r2SCAN+U run on rutile nickel difluoride in P4₂/mnm, #136 finished: mean atomic volume = 11.1 Å³ per atom; vs experiment: volume = 11.12 Å³/atom (diffraction)
r²SCAN run on L21 Ru₂FeSn finished: E_f = -0.10 eV per atom
r²SCAN run on Cs3MgInSn3 in Pnma, (011) surface finished: surface energy σ = 0.16 J/m2
r²SCAN run on Al₃CO₂ in P2₁/c, #14 finished: theoretical bandgap energy = 2.94 eV
r²SCAN run on ZnBeSi₂N₄ in I-4, #82 finished: net spin moment = 0.00 Bohr magnetons per atom
r2SCAN+rVV10 run on Ag₂ZnIn in Fm-3m, #225 finished: elastic shear modulus = 15 GPa, elastic modulus = 42 GPa
r²SCAN run on CoNi5Si4 in P21/m (remark: the magnetic order is undecided) finished: net spin moment = 0.00 Bohr magnetons per atom
HSE run on high-temperature clinoenstatite (magnesium metasilicate) in C2/c, #15 finished: theoretical min. direct gap = 6.73 eV; vs experiment: MgSiO3 (enstatite, Pbca): band gap = 8.8 eV (300 K, normal-incidence specular reflectance)
r²SCAN run on BaLaO₂ in C2/m, #12 finished: theoretical bandgap energy = 0.00 eV
r²SCAN run on Cu₃Si₃B₂ in P-1, #2 finished: net spin moment = 0.00 Bohr magnetons per atom
r2SCANh run on Lu₂MgHfO₆ in P2₁/c, #14 finished: theoretical bandgap energy = 6.56 eV
r²SCAN run on Ca₂Cu₂Te₃ in C2/m, #12, non-spin-polarized finished: theoretical bandgap energy = 0.10 eV
r2SCAN+U run on Mg3TiO4 in P-3m1 finished: mean atomic volume = 9.7 Å³ per atom
r²SCAN run on Ca₃LaAlAs₄ in Pnnm, #58 finished: net spin moment = 0.00 Bohr magnetons per atom
r²SCAN run on LiMnNiGe in F-43m, #216 finished: net spin moment = 1.00 Bohr magnetons per atom
r²SCAN run on TiMo₂Si in P4₂/mmc, #131 finished: elastic shear modulus = 122 GPa, elastic modulus = 310 GPa
HSEsol run on CsAl(PO₄)F in P3, #143 finished: theoretical min. direct gap = 6.77 eV, density ρ = 3.14 g/cc, energy above the convex hull of competing phases = 6 meV per atom
HSE run on TiPtPb in F-43m, #216 finished: theoretical min. direct gap = 2.00 eV, theoretical energy gap including spin-orbit interaction = 1.05 eV
r²SCAN run on NiAs-type nickel monotelluride in P6₃/mmc, #194 finished: bulk modulus K = 107 GPa; vs experiment: bulk modulus = 103 GPa
r²SCAN run on BaGe₂NbN₅ in P6₃/mmc, #194, non-spin-polarized finished: E_f = -0.57 eV per atom
r2SCAN+rVV10 run on C₅H₄ in Pm, #6 finished: density ρ = 1.74 g/cc, E_coh = 5.39 eV per atom
revTPSS run on TiVGe in P-62m, #189 finished: largest atomic magnetic moment = 0.64 μ_B, magnetisation μ_0M = 0.18 T, absolute value of the spin polarization at E_F = 57 %, energy by which FM order is favored over the best competing order = 9 meV per magnetic atom
r²SCAN run on SmN in Fm-3m (remark: 4f levels left out) finished: theoretical min. direct gap = 0.37 eV; vs experiment: SmN (Fm-3m): smallest direct gap = 1.3 eV (film, optical reflection and transmission)
r²SCAN run on KMn₂Cu₂AsSe₂ in P4mm, #99 finished: net spin moment = 0.00 Bohr magnetons per atom
r²SCAN run on PdZrO₃ in P2₁, #4 finished: E_f = -2.42 eV per atom
r2SCAN with independent particles and G0W0's gap, at 589 nm run on ordered Ga₀.₇₅Al₀.₂₅N in Pmn2₁, #31, gap: G0W0, wavelength: 589, thickness: 500 finished: index of refraction at λ = 589 nm (if hν is below the direct bandgap) = 2.17, Δn at 589 nm (for hν < direct E_g) = 0.027
HSE run on TlCu₃O₆ in Cmmm, #65 finished: HSE06 mean altermagnetic band splitting = 0.067 eV
r²SCAN run on ZrAuIn in F-43m finished: relative energy of the ZrBeSi-type structure = 111 meV per atom
r²SCAN run on NiCr₂GeO₆ in R3, #146 finished: mean atomic volume = 9.5 Å³ per atom
vdW-DF-cx run on PdSe₂O₇ in I4/m, #87 finished: density ρ = 3.72 g/cc, energy above the convex hull of competing phases = 206 meV per atom
r2SCAN+DMFT at 600 K with a fixed double counting, paramagnetic run on Ti₂Ta₅Mn in Pn-3m, #224, double counting: fixed, bands: r2scan, kelvin: 600 finished: theoretical paramagnetic-phase band gap from dynamical mean-field theory = 0.0 eV, mass renormalisation factor within DMFT = 1.20, Sommerfeld coefficient γ per formula unit from DMFT = 32.7 mJ/(mol K²), DMFT persistent local moment = 0.89 μ_B, DMFT local moment μ_loc (instantaneous) = 2.26 μ_B
r²SCAN run on NbInSn in P4/nmm, #129 finished: density ρ = 8.22 g/cc, energy above the convex hull of competing phases = 116 meV per atom, E_coh = 4.05 eV per atom, electronic density of states at the Fermi level N(E_F) = 0.44 per eV per atom